DFT results

| formula | space group | system | lab value | theory | remark | result |
|---|---|---|---|---|---|---|
| AgHS | Ama2 | (110) facet, film thickness 10.8 Å | - | HSE12s | - | calculated smallest valence-to-conduction band gap at the same k-point 2.732 eV |
| YZr$_{2}$Zn | P4mm | - | - | DFT (PBEsol) | - | C13 67.63 GPa; C33 99.77 GPa; C44 48.73 GPa; Poisson's ratio ν$_{H}$ in the Hill approximation 0.309; polycrystalline P-wave velocity 4.418 km s⁻¹; transverse sound velocity v$_{t}$ of the polycrystalline aggregate 2.324 km s⁻¹ |
| CaPdCuGa$_{2}$ | I-4m2 | - | - | PET-MAD-S 1.6 (machine-learned potential) | without LO-TO splitting | ω$_{max}$(Γ) 226 cm⁻¹ |
| Hf$_{8}$Sn | I4/mmm | (100) facet, film thickness 14.2 Å | - | PET-OMAD-S (machine-learned potential) | - | surface energy 2.06 J/m2 |
| TcP$_{3}$ | Pnma | (010) facet, film thickness 4.6 Å | - | DFT (LDA) | doubtful: it includes the strain energy of another functional's geometry | surface energy 1.92 J/m2 |
| iron(II) sulphate | Pmn2$_{1}$ | neutral O vacancy (VO) (site 1 of 3), 24 atoms per supercell | - | hybrid DFT (HSE06) | not the ground state | calculated largest energy gap near the Fermi level 3.910 eV; calculated gap between the highest occupied and lowest unoccupied levels 3.910 eV; net μ$_{spin}$ per cell 16 μB; highest spin moment of any atom 3.640 μB |
| Mo$_{3}$VSeTe$_{7}$ | P3m1 | neutral antisite vanadium on the Te sublattice (site 5 of 7), 36-atom host supercell, chemical potentials taken from the elemental phases | - | rev-vdW-DF2 | doubtful | defect formation energy 2.56 eV |
| HfWTi$_{2}$O$_{8}$ | - | (100) surface slab, film thickness ca. 10 Å, Miller indices {100} referred to the underlying tetragonal lattice | - | hybrid DFT (HSE06) | doubtful | calculated band gap 0.25 eV |
| SrCu3O4 | Cmmm | In substituting for Cu (site 1 of 2), 1 in 12 | - | DFT (PBEsol) | doubtful | net μ$_{spin}$ per cell 1.615 μB |
| Hf3TaNi2 | Fmm2 | (110) surface, 6.6 Å film | - | SevenNet-l3i5 (machine-learned potential) | - | surface energy 1.52 J/m2 |
| TiMnFeAl | F-43m | - | - | r2SCAN+rVV10 | doubtful | average DOS within approximately ±0.4 eV of the Fermi level 0.560 states/eV per atom; electron spin polarization in an energy window around E$_{F}$ -7.62 %; highest spin moment of any atom 3.313 μB |
| LaAu$_{4}$ | I4/mmm | - | - | optB86b-vdW | doubtful: it includes the strain energy of another functional's geometry | enthalpy of formation -0.59 eV per atom |
| HfTaVC2 | R3m | (11-20) surface, 6.2 Å film | - | hybrid DFT (HSE06) | doubtful: it includes the strain energy of another functional's geometry | surface energy 3.25 J/m2 |
| dilanthanum triselenide | P2$_{1}$/m | (100) facet, film thickness 8.2 Å | - | DFT (LDA) | - | E$_{vac}$ − E$_{CBM}$ 4.21 eV |
| CdHgMg$_{2}$SSe$_{3}$ | Cm | - | - | PET-OMAD-S (machine-learned potential) | - | incompressibility 50 GPa |
| TiCo$_{5}$ | Cmmm | (100) facet, film thickness 3.5 Å | - | r2SCAN+SOC | doubtful | surface energy 2.37 J/m2 |
| beta-magnesium molybdate | - | Mo-site vanadium (site 2 of 2), 1 of 4 replaced | - | DFT (r2SCAN) | - | substitutional energy 0.98 eV |
| Cs4RbCuSb2 | R-3m | (10-10) surface, 9.1 Å film | - | DFT (r2SCAN) | - | vacuum work function 1.37 eV |
| CaPtGeSi2 | I4mm | (100) surface, 12.8 Å film | - | hybrid DFT (HSE06) | - | average DOS within approximately ±0.2 eV of the Fermi level 0.278 states/eV per atom |
| zinc-blende AlP | F-43m | Br substituting for P, 6.25% Br | - | r2SCAN+D3(BJ) | doubtful | net μ$_{spin}$ per cell 0.146 μB; highest spin moment of any atom 0.007 μB |
| scheelite-type calcium wolframate | - | - | C44 34 GPa (single crystal, 293 K), Poisson's ratio 0.31 (tetragonal, 293 K, Hill average of measured adiabatic single-crystal elastic constants), longitudinal speed of sound 4.553 km/s (tetragonal, 295 K, Hill average of measured adiabatic single-crystal elastic constants), transverse speed of sound 2.465 km/s (tetragonal, 295 K, Hill average of single-crystal elastic constants), Debye temperature 348.1 K (tetragonal, 295 K, from elastic constants, Hill average of single-crystal elastic constants) | DFT (PBEsol) | - | C44 28.08 GPa; Poisson's ratio ν$_{H}$ in the Hill approximation 0.343; polycrystalline P-wave velocity 4.386 km s⁻¹; transverse sound velocity v$_{t}$ of the polycrystalline aggregate 2.142 km s⁻¹; Debye temperature from elastic wave velocities 305.9 K |
| Ba$_{2}$LaTaO$_{6}$ | R-3 | Ta-site Re (ReTa), 1 of 4 replaced | - | DFT (r2SCAN) | - | lattice constant a 6.144 Å; c 14.78 Å; mean dopant–neighbour distance over the 6 closest atoms 1.972 Å; atomic volume change ΔΩ/Ω$_{0}$ -0.562 % |
| Ca3Pd2Ag7 | R-3m | - | - | PET-OMat-S (machine-learned potential) | - | C44 18.70 GPa; Poisson's ratio ν$_{H}$ in the Hill approximation 0.353 |
| V2O5 | Fdd2 | N substituting for O (site 1 of 3), 3.33% N | undoped V2O5 (orthorhombic layered (Pmmn)): optical gap 2.3 eV (single crystal, 300 K, transmission EELS) | r2SCAN50 | - | calculated largest energy gap near the Fermi level 5.829 eV; calculated gap between the highest occupied and lowest unoccupied levels 5.829 eV; net μ$_{spin}$ per cell 1 μB; highest spin moment of any atom 0.717 μB |
| Sr$_{2}$ScTaO$_{6}$ | C2/m | Sr-site Ca (CaSr), 1 of 6 replaced | - | hybrid DFT (HSE06) | - | calculated largest energy gap near the Fermi level 5.098 eV; calculated gap between the highest occupied and lowest unoccupied levels 5.098 eV |
| Co$_{2}$CuSi$_{2}$ | P4/mbm | Co-site Fe (FeCo), 1 of 12 replaced | - | DFT (PBEsol) | - | average DOS within approximately ±0.4 eV of the Fermi level 0.360 states/eV per atom |
| monoclinic NiCo$_{2}$Se$_{4}$ | - | (001) facet, film thickness 5.3 Å | - | DFT (r2SCAN) | - | mean nearest-neighbour distance 2.212 Å; film thickness (nucleus to nucleus) 4.303 Å; shortest nearest-neighbor distance 2.184 Å |
| open-framework elemental silicon (Si24) | Cmcm | Re substitutional (ReSi) (site 2 of 3), 1 of 36 replaced | - | r2SCAN+rVV10 | - | net μ$_{spin}$ per cell 1 μB; highest spin moment of any atom 0.616 μB |
| In2ScAg3 | P4/mmm | - | - | OFR2 | - | average DOS within approximately ±0.4 eV of the Fermi level 0.473 states/eV per atom |
| CdInSbS | R3m | (11-20) surface, 4.4 Å film | - | DFT (PBEsol) | - | surface energy 0.28 J/m2 |
| Ba$_{2}$YAuO$_{6}$ | Fm-3m | neutral O vacancy (VO), 40 atoms per supercell | - | hybrid DFT (HSE06) | - | calculated largest energy gap near the Fermi level 2.595 eV; calculated gap between the highest occupied and lowest unoccupied levels 2.595 eV |
| Cs2PbSbH | P21/m | Sn substituting for Sb, 1 in 8 | - | DFT (PBEsol) | - | net μ$_{spin}$ per cell 1 μB; highest spin moment of any atom 0.312 μB |